DFT results

DFT (PBEsol) run on TaMoCo₃Al₃ (Pmm2, #25) finished: mean atomic volume = 13 Å³/atom
rVV10 run on C5FeO5 (C2/c), at 3 GPa finished: mean atomic volume = 13 Å³/atom [experiment: C5FeO5 (C2/c) at ambient pressure: volume 16.01 Å³/atom (diffraction)]
PET-OMat-S (machine-learned potential) run on Ti₂MnRu₃ (P4/mmm, #123) (remark: without LO-TO splitting) finished: maximum zone-center phonon frequency (no LO-TO splitting) = 318 cm⁻¹
DFT-LDA run on SrAg₄Zn (P6̄m2, #187), +3% biaxial strain in (0001), no Poisson relaxation finished: density of states N(E) averaged over approximately E_F ± 0.2 eV = 0.441 states/eV per atom, E_strain = 17.86 meV per atom, mean in-plane normal stress in the tension-positive convention = 4.578 GPa
PET-OMat-S (machine-learned potential) run on Ca₂GeTe₄ (P2₁/m, #11) finished: lowest Γ-point phonon frequency excluding acoustic modes (imaginary reported as negative) = -51.81 cm⁻¹
MVS run on LiNbIrTl (F-43m) finished: effective mass of electrons = 0.38 mₑ
r2SCAN meta-GGA run on Sc4Pt2PdLi (R-3m), on the lattice of Sc4Pt2PdCu finished: density of states N(E) averaged over approximately E_F ± 0.2 eV = 0.704 states/eV per atom
r2SCAN meta-GGA run on Cd₂Zn₄S₂TeSe₃ (Cm, #8), -2% strain applied along the [001] axis finished: mean atomic volume = 24 Å³/atom